Calculated properties

## monoclinic TaSbO5 in P2/m, monoclinic, +1.6% biaxial strain in the (001) plane
AM05 results
mean atomic volume: 14.3 A^3/atom

## orthorhombic ordered W0.75Mo0.25S2 in Pmm2, orthorhombic, -1.5% biaxial strain in the (010) plane
PBE+D3(BJ) results
mean atomic volume: 16.9 A^3/atom

## trigonal ordered Si0.5Ge0.25Sn0.25 in P3m1, trigonal, +0.75% uniaxial strain along [11-20]
GFN1-xTB (tight binding) results
mean atomic volume: 25.2 A^3/atom

## cubic BiSb in Fm-3m, cubic
PBEsol results
mean atomic volume: 31.1 A^3/atom

## orthorhombic Ge2N2O in Cmc21, orthorhombic, at 4 GPa
PBEsol results
mean atomic volume: 13.1 A^3/atom
expt.: Ge2N2O (Cmc21) at ambient pressure: volume 13.68 Å³/atom (diffraction)

## monoclinic In2Ga5As7 in Cm, monoclinic, Cm order with 33% unlike pairs
PBE results
mean atomic volume: 25.5 A^3/atom

## BaCaW2S6 in P4/mmm
PBE results
mean atomic volume: 21.7 A^3/atom

## cubic Sr6N2BiSb in Fm-3m, cubic
PBEsol+D3(BJ) results
mean atomic volume: 26.3 A^3/atom

## orthorhombic ordered In0.5Ga0.5As0.5Sb0.5 in Pmm2, orthorhombic, at 3 GPa
PET-OMat-S (machine-learned potential) results
mean atomic volume: 28.2 A^3/atom

## cubic Na2LiMnF6 in Fm-3m, cubic
PBEsol results
mean atomic volume: 11.5 A^3/atom

## alpha-Si3N4, +0.5% biaxial strain in the (0001) plane
PBE results
mean atomic volume: 10.8 A^3/atom
expt.: unstrained Si3N4 (P31c): volume 10.49 Å³/atom (diffraction)

## wurtzite GaP in P63mc, hexagonal
PBE+D2 results
mean atomic volume: 19.8 A^3/atom
expt.: GaP (F-43m): volume 20.24 Å³/atom (diffraction)

## Li2F in P-3m1
PET-MAD-S 1.6 (machine-learned potential) results
mean atomic volume: 11.7 A^3/atom

## orthorhombic ZnO in Cmc21, orthorhombic
rigid-ion Morse (force field) results
mean atomic volume: 11.6 A^3/atom
expt.: ZnO (P63mc): volume 11.80 Å³/atom (diffraction)

## GeSi7 in Cm, started as P1
GFN1-xTB (tight binding) results
mean atomic volume: 22.3 A^3/atom

## ramsdellite TiO2 in Pnma
PBE results
mean atomic volume: 11.8 A^3/atom
expt.: volume 11.43 Å³/atom (diffraction)

## Ni in Im-3m
EAM (force field) results
mean atomic volume: 10.8 A^3/atom
expt.: Ni (Fm-3m): volume 10.94 Å³/atom (293 K, diffraction)

## Ba2Ta2O7 in Imma, +2.25% biaxial strain in the (010) plane
r2SCAN results
mean atomic volume: 15.2 A^3/atom

## cadmoselite (CdSe)
PET-MAD-S 1.6+D3(BJ) (machine-learned potential) results
mean atomic volume: 28.3 A^3/atom
expt.: volume 28.05 Å³/atom (diffraction)

## PtNi3SiGe3 in Pm, -1% biaxial strain in the (001) plane
PBE results
mean atomic volume: 14.2 A^3/atom

## hexagonal HfSiO4 in P-6m2, hexagonal
r2SCAN+rVV10 results
mean atomic volume: 22.7 A^3/atom
expt.: HfSiO4 (I41/amd): volume 10.73 Å³/atom (diffraction)

## tetragonal Pb2SnTiO6 in I4mm, tetragonal
SevenNet-0 (machine-learned potential) results
mean atomic volume: 13.5 A^3/atom

## PbZrO2I2 in P4mm
PBE+D3(BJ) results
mean atomic volume: 23.2 A^3/atom

## SrAl2TiO6 in R32
r2SCAN results
mean atomic volume: 10.1 A^3/atom

## rhombohedral ordered Si0.5Sn0.5 in R-3m, rhombohedral
MACE-MPA-0 (machine-learned potential) results
mean atomic volume: 27.1 A^3/atom

## cubic Ba2TiSnO6 in Fm-3m, cubic
rigid-ion Morse (force field) results
mean atomic volume: 13.4 A^3/atom

## trigonal SnSi2C3 in P3m1, trigonal
PBEsol results
mean atomic volume: 12.1 A^3/atom

## InBAsSb in R3m
r2SCAN+rVV10 results
mean atomic volume: 21.5 A^3/atom

## SrMn2As2 in P-3m1
PBE results
remark: not the ground state; doubtful
mean atomic volume: 21.9 A^3/atom

## CuPt-ordered Ga2PAs in R3m
PET-OMat-S (machine-learned potential) results
mean atomic volume: 22.3 A^3/atom

## 21R-SiC, +1% biaxial strain in the (11-20) plane
EDIP (force field) results
mean atomic volume: 10.5 A^3/atom
expt.: unstrained SiC (P3m1): volume 10.35 Å³/atom (diffraction)

## WMn in R-3m
PBEsol results
remark: not the ground state
mean atomic volume: 13.6 A^3/atom